Calculated properties

SrIn(BF4)F2 [P1] by r²SCAN → r2SCAN gap without the coupling 3.85 eV
bismuth magnesium tin oxide Bi2MgSnO6 [R3] by r²SCAN → r2SCAN gap without the coupling 3.54 eV
RbAgGeF6 [P312] by r²SCAN → r2SCAN gap without the coupling 3.48 eV
SrPt(PO4)2 [C2/c] by r²SCAN → r2SCAN gap without the coupling 2.09 eV
bismuth indium rhodium oxide Bi2InRhO6 [P2_1/c] by r²SCAN → r2SCAN gap without the coupling 1.24 eV
cesium titanium fluoride Cs2TiF6 [P-3m1] by r²SCAN → r2SCAN gap without the coupling 5.56 eV
C8H5NO5 [P21/c] by r²SCAN → r2SCAN gap without the coupling 2.20 eV
K8Sb2Po [Immm] by r²SCAN → r2SCAN gap without the coupling 0.91 eV
K2InSi4O10(OH) [P21/m] by r²SCAN → r2SCAN gap without the coupling 4.93 eV
actinium bismuth arsenide AcBiAs2 [Pm] by r²SCAN → r2SCAN gap without the coupling 0.29 eV
Ta2Pd3S8 [Pbam] by r²SCAN → r2SCAN gap without the coupling 1.05 eV
C14H9CuN6S [Ama2] by r²SCAN → r2SCAN gap without the coupling 0.58 eV
Sr(NH3)2I2 [C2/m] by r²SCAN → r2SCAN gap without the coupling 4.41 eV
AsTeSe [C2/m] by r²SCAN → r2SCAN gap without the coupling 0.35 eV
calcium uranium molybdenum oxide CaUMo4O16 [P2/c] by r²SCAN → r2SCAN gap without the coupling 2.43 eV
Cu2ZnSnSe3S [P1] by r²SCAN → r2SCAN gap without the coupling 0.19 eV; vs measured: Cu2ZnSn(S0.25Se0.75)4 (alloy, kesterite, I-4): optical gap 1.1 eV (film, solar cell absorber, S/(S+Se) ratio by EDS, external quantum efficiency)
(ClF)(Cl2)2 [Cm] by r²SCAN → r2SCAN gap without the coupling 2.67 eV
K3Mg2AsO6 [C2/m] by r²SCAN → r2SCAN gap without the coupling 3.79 eV
NaSrIrH6 [F-43m] by r²SCAN → r2SCAN gap without the coupling 3.75 eV
CsLa(SeO4)2 [P-3] by r²SCAN → r2SCAN gap without the coupling 4.99 eV
strontium zinc sulfide Sr2ZnS3 [Pnma] by r²SCAN → r2SCAN gap without the coupling 2.80 eV
sodium scandium indium fluoride NaScIn2F6 [R3m] by r²SCAN → r2SCAN gap without the coupling 3.53 eV
copper tin iodide Cu2SnI4 [C2/m] by r²SCAN → r2SCAN gap without the coupling 1.90 eV
AgIn2S3Cl [R-3m] by r²SCAN → r2SCAN gap without the coupling 1.40 eV
strontium titanium oxide Sr4Ti3O10 [I4/mmm] by r²SCAN → r2SCAN gap without the coupling 2.26 eV; vs measured: Sr4Ti3O10 (I4/mmm): band gap 3.39 eV (film, 49.3 nm, in the basal plane, ellipsometry and reflectivity)
rubidium copper cadmium sulfide RbCuCdS2 [Cmme] by r²SCAN → r2SCAN gap without the coupling 2.33 eV
rubidium lead tin chloride Rb2PbSnCl6 [P2_1/c] by r²SCAN → r2SCAN gap without the coupling 2.26 eV
KLiBeH4 [P21/m] by r²SCAN → r2SCAN gap without the coupling 5.58 eV
lead indium bromide PbIn2Br4 [C2/m] by r²SCAN → r2SCAN gap without the coupling 1.13 eV
scandium zirconium oxide Sc2Zr8O19 [P-4m2] by r²SCAN → r2SCAN gap without the coupling 3.05 eV
TiP2O7 [P2_1] by r²SCAN → r2SCAN gap without the coupling 3.33 eV
silver rhodium fluoride AgRhF4 [Cmmm] by r²SCAN → r2SCAN gap without the coupling 1.15 eV